* MgNiFe₄O₈ (R3m, No. 160), +2.25% shear strain between [11-20] and [0001]: PBE (remark: doubtful) magnetic moment per atom 0.84 μB per atom [observed: MgNiFe4O8 (alloy, Fd-3m): saturation moment per atom = 0.2132 μB (nanostructure, 5 K, SQUID saturation magnetization)]
* KMgNiO₆I (P312, No. 149), +2.4% biaxial strain in the (0001) plane: HSEsol magnetic moment per atom 0.20 μB per atom
* H₄MnO₂BrCl (Cm, No. 8), +1.5% uniaxial strain along [010], other dimensions held: r2SCAN magnetic moment per atom 0.56 μB per atom
* BaCoF₄ (Cmc2₁, No. 36), +1% biaxial strain in the (001) plane: PBEsol magnetic moment per atom 0.50 μB per atom
* GdCuInO4 (I4mm), at 6 GPa: LAK magnetic moment per atom 1.01 μB per atom
* MnZnSe₂ (P3m1, No. 156), -2.4% biaxial strain in the (11-20) plane, other dimensions held: PBEsol magnetic moment per atom 1.25 μB per atom
* Fe₅Co₂PdNi₂ (P4/mmm, No. 123), at 6 GPa: PBEsol magnetic moment per atom 1.89 μB per atom
* MnPtPdNi (Pmmm, No. 47): WC magnetic moment per atom 1.18 μB per atom
* CdMnSe₂ (R-3m, No. 166), +2.4% biaxial strain in the (0001) plane: LDA magnetic moment per atom 0.00 μB per atom
* Ca₃MnReS₇ (I4mm, No. 107): PBEsol (remark: doubtful) magnetic moment per atom 0.30 μB per atom
* L10 PtFe: PW91 magnetic moment per atom 0.00 μB per atom [observed: net moment = 1.7 μB/atom]
* Y2Ni2In (P4/mbm): PBE magnetic moment per atom 0.00 μB per atom